Computed values

Zn<sub>2</sub>SiO<sub>4</sub>-II by HSE -> theoretical E<sub>gap</sub> 4.7 eV [measured: Zn2SiO4 (willemite, R-3): band gap 5.4 eV]
Chevrel phase CeMo<sub>6</sub>S<sub>8</sub> by r2SCAN+rVV10 -> shear modulus 52 GPa, modulus of elasticity 131 GPa
YCu [Cmcm, #63] by r²SCAN -> density 5.88 g/cc, formation energy ΔE<sub>cp</sub> relative to the most competing phases 11 meV per atom, cohesive energy per atom 4.24 eV/atom, density of states at the Fermi level 0.83 per eV per atom
ZrNiZn<sub>4</sub> [Cmcm, #63] by r²SCAN -> bulk modulus K 116 GPa
NaB<sub>3</sub>S<sub>5</sub> [Pna2<sub>1</sub>, #33] by r2SCAN+rVV10 -> shear modulus 18 GPa, modulus of elasticity 47 GPa
K2NaSb [Cmcm] by HSE -> theoretical E<sub>gap</sub> 0.9 eV
Gd2MoO6 [C2/c] by r²SCAN (remark: the magnetic order is undecided) -> largest local moment 6.85 μB, magnetisation μ<sub>0M</sub> 0.00 T, E(lowest non-FM order) − E(FM) -2 meV per magnetic atom
AgCd<sub>2</sub>AlSe<sub>4</sub> [I-42m, #121], (001)-oriented surface by r²SCAN -> surface energy per unit area 0.4 J/m²
scheelite-type BaWO<sub>4</sub> by QSGW with the vertex -> quasiparticle band gap from QSGW including vertex corrections 8.08 eV, E<sub>g</sub>^dir (QSGW + vertex) 8.15 eV
Ca3N2 [C2/m] by r²SCAN -> E<sub>form</sub> -0.9 eV/atom [measured: Ca3N2 (Ia-3): formation enthalpy -439.3 kJ/mol (single crystal, 298 K)]
Ta5B6 [Cmmm], (081) surface by r²SCAN -> WF 4.7 eV
InSiTe3 [P-31m], start: r²SCAN by GW (G0W0 from r2SCAN) -> theoretical E<sub>gap</sub> 0.9 eV
Bi<sub>2</sub>Mg<sub>4</sub>O<sub>9</sub> [P-3c1, #165] by HSE -> net spin moment 0.0 μ_B/atom
TiVC<sub>2</sub> [R-3m, #166] by derived from the RPA on the volume (on r2SCAN's orbitals) -> RPA mass density 5.36 g/cc
Ag<sub>2</sub>PbP<sub>2</sub>O<sub>7</sub> [P-1, #2] by r²SCAN -> average volume per atom 14 Å3/atom [measured: volume 14.17 Å³/atom (diffraction)]
BaMg2P2 [P-3m1] by r2SCAN+rVV10 -> average volume per atom 25 Å3/atom